As measured, AlAs (F-43m) has a bulk modulus of 74 GPa (zincblende). When zinc-blende AlAs (F-43m) is calculated with PBE+D3(BJ), the bulk elastic modulus is 73 GPa.
We ran DFT (PBEsol) on RbLaHfZrO₆ (Amm2) (superlattice period 2 + 2) and found that its orientationally averaged effective hole mass (harmonic average) is 1.429 mₑ.
We ran SCAN on a sheet of ZrS2 (two layers, turned 180°, S over S) and found that its calculated minimum direct band gap is 1.977 eV.
In experiments on ScN (Fm-3m), the volume is 11.46 Å³/atom (diffraction). When rocksalt ScN (Fm3̄m) is calculated with SevenNet-l3i5 (machine-learned potential), the average volume per atom is 11.5 Å³ per atom.
When PdCuInBi (P3m1) is calculated with r2SCAN+rVV10, the D(E) averaged from about 0.4 eV below to about 0.4 eV above EF is 0.358 states/eV per atom.
When a two-dimensional crystal of ScSbSe₂Te (double layer, interlayer rotation 180°, Te at the Se top site) is calculated with HSE06 hybrid DFT (remark: doubtful), the electron affinity (EA) is 3.70 eV.
We ran DFT (PBEsol) on AgTaO₃ (R3̄c) and found that its orientationally averaged effective hole mass (harmonic average) is 1.678 mₑ.
When CoZnOSe (P3m1) is calculated with LDA+U (remark: doubtful: the average over energy may be far from the value at the Fermi level itself, and can even change the other way), the D(E) averaged from about 0.4 eV below to about 0.4 eV above EF is 0.232 states/eV per atom.